Simulation summary

With DFT-PBEsol, we obtain for ZnHgTi$_{2}$O$_{6}$ (zinc mercury titanium oxide) (R3, #146) (+1.2% uniaxial strain along [0001]) an E(ε) − E(0) of 0.783 meV per atom and a uniaxial stress (tension positive) of 1.880 GPa.
Calculations on InAl3Sb4 (Pmm2) (-0.8% uniaxial strain along [100]) with DFT-HSE06 yield a calculated energy gap of 1.44 eV.
Calculations on CdSnPAs (R3m, #160) with r²SCAN+D3(BJ)-ATM yield a volume of 26.8 Å^3/atom.
Calculations on intermetallic V$_{3}$Pd$_{2}$ (I4/mmm, #139) with DFT-HSE06 (remark: doubtful: it includes the strain energy of another functional's geometry) yield a formation energy of -0.29 eV per atom.
With optB88-vdW, we obtain for intermetallic TiRu$_{2}$PtAl$_{2}$ (Cmmm, #65) a calculated energy gap of 0.00 eV.
With r²SCAN+rVV10, we obtain for intermetallic Ti$_{4}$NbCo$_{5}$ (P4/mmm, #123) (at 4.5 GPa) a magnetization M of 0.54 μB/atom.
With DFT-HSE06, we obtain for BaCaGa$_{4}$O$_{8}$ (barium calcium gallium oxide) (Imm2, #44) a calculated lowest direct bandgap of 4.931 eV.
With r²SCAN+D3(BJ)-ATM, we obtain for Y$_{4}$N$_{2}$Br$_{3}$Cl$_{3}$ (Cm, #8) a volume of 24.2 Å^3/atom.
With DFT-r2SCAN, we obtain for Li2GeSe3 (Imm2) a reciprocal of the direction-averaged inverse hole effective mass of 0.945 m_e.
Calculations on intermetallic LaPt$_{4}$Zn$_{2}$ (I4/mmm, #139) with DFT-r2SCAN yield an electrical resistivity at 300 K of 30.0 μΩ cm.
Calculations on ordered In$_{0.5}$Al$_{0.5}$Sb (Pmmn, #59) with BEEF-vdW yield a N(E) within ~0.2 eV of E$_{F}$ of 0.439 states/eV per atom.
Calculations on intermetallic TaCu$_{2}$ (I4/mmm, #139) with DFT-PBEsol (remark: without LO-TO splitting) yield a highest phonon wavenumber at q = 0 (without LO–TO splitting) of 231 cm^-1.
Calculations on AuCd-type NbPt with DFT-PBEsol yield a S-wave velocity of the polycrystalline material of 2.829 km s⁻¹ and a Debye temperature (elastic) of 374.1 K.
With MACE-MPA-0 (machine-learned potential), we obtain for ZrHfNb$_{2}$N$_{4}$ (zirconium hafnium niobium nitride) (P3m1, #156) a formation energy of -1.43 eV per atom.
With vdW-DF2, we obtain for intermetallic SrZn$_{4}$Pd (P$\bar{6}$m2, #187) a volume of 21.2 Å^3/atom.
Calculations on Al$_{2}$Se$_{5}$ (aluminum selenide) (I4/m, #87) (+0.5% biaxial strain in the (001) plane) with DFT-r2SCAN yield a static k value of 23.5.
Calculations on Pb2ZrTiO6 (Cm) (-3% biaxial strain in the (010) plane) with DFT (LDA) yield a calculated lowest direct bandgap of 2.237 eV.
Calculations on hexagonal close-packed Al (-1.6% uniaxial strain along [0001]) with vdW-DF3-opt1 yield a volume of 16.4 Å^3/atom. Measurements on unstrained Al (Fm-3m) find a volume of 16.60 Å³/atom (diffraction).
With WC, we obtain for Ba$_{2}$SrHf$_{2}$O$_{7}$ (barium strontium hafnium oxide) (I4/mmm, #139) a calculated lowest direct bandgap of 3.727 eV.
With LC-ωPBE, we obtain for Sn3GeSe4 (Cm) a calculated lowest direct bandgap of 5.307 eV.
With DFT-r2SCAN, we obtain for BaZnBO3F (P-6) (+1% biaxial strain in the (11-20) plane) a volume of 13.8 Å^3/atom. Experimentally, unstrained BaZnBO3F (P-6) has a volume of 13.59 Å³/atom (diffraction).
With DFT-r2SCAN, we obtain for CdIn$_{2}$SnO$_{6}$ (cadmium indium tin oxide) (R$\bar{3}$, #148) (remark: without LO-TO splitting) a highest phonon wavenumber at q = 0 (without LO–TO splitting) of 663 cm^-1.
With DFT-PBEsol, we obtain for Y$_{2}$CN$_{2}$O$_{2}$ (P6$_{3}$/mmc, #194) a frequency of the lowest Γ-point optical mode (negative values denote imaginary frequencies) of 17.57 cm^-1, an isotropic average of the lattice thermal conductivity tensor at 300 K of 8.247 W/(m K), a κ$_{ph}$(300 K) perpendicular to the c axis of 10.11 W/(m K) and an isotropic average of the lattice thermal conductivity tensor at 300 K in the absence of isotopic disorder of 8.249 W/(m K).
With DFT-PBEsol, we obtain for TaHf$_{2}$AlB$_{8}$ (tantalum hafnium aluminum boride) (P6/mmm, #191) a K$_{0}$ of 246 GPa.
With rVV10, we obtain for BaOBr (C2/m) (remark: doubtful: two programs disagree under rVV10) an electron band mass of 1.30 m_e.
Calculations on AlPbO$_{3}$ (aluminum lead oxide) (P$\bar{3}$1m, #162) with DFT-PBEsol yield a K$_{0}$ of 79 GPa.
With DFT-HSE06, we obtain for GaAlB$_{3}$N$_{5}$ (R3m, #160) (at 20 GPa) a calculated energy gap of 3.40 eV.
Calculations on HgAlAsSe (R3m, #160) with DFT-PBEsol yield a volume of 25.4 Å^3/atom.
With DFT-r2SCAN, we obtain for Rb$_{2}$CdF$_{6}$ (rubidium cadmium fluoride) (Fm$\bar{3}$m, #225) (remark: doubtful: a missing or small moment may come from starting with too little spin, or none) a N(E) within ~0.2 eV of E$_{F}$ of 0.979 states/eV per atom.
With DFT-r2SCAN, we obtain for hexagonal Y$_{2}$O$_{3}$ (P$\bar{3}$m1, #164) a frequency of the lowest Γ-point optical mode (negative values denote imaginary frequencies) of 140.6 cm^-1, an average ε$_{∞}$ of 4.112, a directionally averaged long-wavelength refractive index of 2.028 and a birefringence (n$_{e}$ − n$_{o}$) of -0.050. Experiment gives Y2O3 (Ia-3) an electronic permittivity of 3.7 (from n squared) and a refractive index of 1.892 (n_infinity, electronic long-wavelength limit).
With DFT-PBEsol, we obtain for half-Heusler HfPtGe a volume of 19.0 Å^3/atom.
With PET-OMat-S (machine-learned potential), we obtain for intermetallic LiNi$_{3}$ (Pm$\bar{3}$m, #221) a frequency of the highest optical mode at Γ in the computed cell of 481.0 cm^-1.